* SnSi3 (space group Fmm2): GGA-PBE volume per atom 25 A^3/atom
* γ-silicon nitride (space group Fd-3m): PBE+D3(BJ) (remark: doubtful: it includes the strain energy of another functional's geometry) heat of formation -1.1 eV atom⁻¹; vs experimental value: formation enthalpy -776 kJ/mol (powder, oxide melt drop solution calorimetry)
* orthorhombic molybdenum(VI) oxide (space group Cmcm): rev-vdW-DF2 unit-cell parameter a 3.768 Å, c 3.747 Å, theoretical density 4.697 g/cm³, mean nearest-neighbour distance 1.802 Å, shortest Mo–neighbor distance in the first coordination shell 1.679 Å, maximum distance from Mo to its first-shell neighbors 1.679 Å; vs experimental value: MoO3 (orthorhombic, Pnma): density 4.6 g/cm³
* orthorhombic ordered CrZr0.5Ti0.5N2 (space group Pmm2), +0.5% uniaxial strain along [010]: GGA-PBE DOS near EF (about ±0.2 eV) 0.265 states/eV per atom, spin polarisation in the vicinity of the Fermi level -48.00 %, highest spin magnetic moment among all atomic sites 2.372 μ_B